With HSE06@PBE, we obtain for monoclinic zirconia (under biaxial strain of -1.5% in the (010) plane) a calculated smallest direct gap of 5.890 eV. Experimentally, unstrained ZrO2 (monoclinic, P21/c) has a smallest direct gap of 5.3 eV (electron energy loss spectroscopy).
With HSE06@PBE, we obtain for rhombohedral carbon (C) [R-3, No. 148] a calculated smallest direct gap of 5.981 eV. In experiments on C (diamond, Fd-3m), the smallest direct gap is 7.12 eV (natural diamond, onset of direct absorption, optical absorption).
With HSE06@PBE, we obtain for rhombohedral Ca2NI [R-3m, No. 166] ([11-20] axis strained uniaxially by -2%) a calculated smallest direct gap of 3.474 eV.
With HSE06, we obtain for a sheet of La2OSe2 a calculated smallest direct gap of 0.980 eV.
Calculations on MgCdZnO3 [P3m1] (+4.5% uniaxial strain along [0001], other dimensions held) with r2SCAN yield a calculated smallest direct gap of 0.766 eV.
Calculations on WMoS4 [P-6m2] (+2% uniaxial strain along [11-20], other dimensions held) with PBE0 yield a calculated smallest direct gap of 2.734 eV. When unstrained WMoS4 (alloy, P63/mmc) is measured, the smallest direct gap is 1.92 eV (80 K, reflectance).
With PBEsol, we obtain for monoclinic BiK2CPO7 [P21/m, No. 11] ([100] axis strained by +4.5%, remaining dimensions unchanged) a calculated smallest direct gap of 3.969 eV.
Calculations on trigonal InSbCl3I3 [P3, No. 143] (lattice parameters set to BiSbCl3I3 values) with HSE06@PBE yield a calculated smallest direct gap of 3.008 eV.